DFT results

## scheelite zirconium orthogermanate
LAK results
theoretical lowest direct bandgap: 4.987 eV

## HgZnSe₂ in Cm, No. 8, at 4 GPa
GW (G₀W₀@HSE06) results
theoretical lowest direct bandgap: 1.252 eV

## BaAg₂Te₂ in P3̄m1, No. 164
MS2 results
theoretical lowest direct bandgap: 1.087 eV

## InScO₃ in R3c, No. 161
r²SCAN results
theoretical lowest direct bandgap: 3.466 eV

## CdZn₅Se₆ in P3m1, No. 156
DD-PBE0 results
theoretical lowest direct bandgap: 1.987 eV
experiment: CdZn5Se6 (alloy, F-43m): band gap = 2.43 eV (295 K, free-exciton photoluminescence)

## Mg₂ZnBi₂ in P3m1, No. 156
TASK results
theoretical lowest direct bandgap: 0.585 eV

## Mg₂PSb₃ in Cmc2₁, No. 36
r²SCANh results
theoretical lowest direct bandgap: 1.007 eV

## CsPb₂F₅ in I4/mmm, No. 139, +0.8% uniaxial strain along [100]
r²SCAN+rVV10+SOC results
theoretical lowest direct bandgap: 3.587 eV